rhombohedral Ga$_{2}$TeSe (R3m), biaxially strained by -1.5% in the (0001) plane / DFT (LDA) / volume per atom 25.7 Å^3/atom
tetragonal MnGaGe (P4/nmm), -2.4% uniaxial strain parallel to [100] / r²SCAN+rVV10 / volume per atom 15.2 Å^3/atom
Nb6GePt (Pm-3) / PET-OMat-S (machine-learned potential) / volume per atom 17.4 Å^3/atom
tetragonal cobalt disilicide (I4/mcm) / optB88-vdW / volume per atom 12.3 Å^3/atom; vs lab value: CoSi2 (Fm-3m): volume = 12.87 Å³/atom (diffraction)
BaSiTe3 (P-1) / r²SCANh / volume per atom 37.4 Å^3/atom
trigonal InAl$_{2}$NAs$_{2}$ (P3m1), biaxially strained by -0.5% in the (0001) plane / DFT-PBEsol / volume per atom 20.0 Å^3/atom
IrPdO4 (Cmmm) / hybrid DFT (HSE06) / volume per atom 10.5 Å^3/atom
hexagonal V$_{3}$GaC$_{2}$ (P6$_{3}$/mmc) / r²SCAN+SOC / volume per atom 10.8 Å^3/atom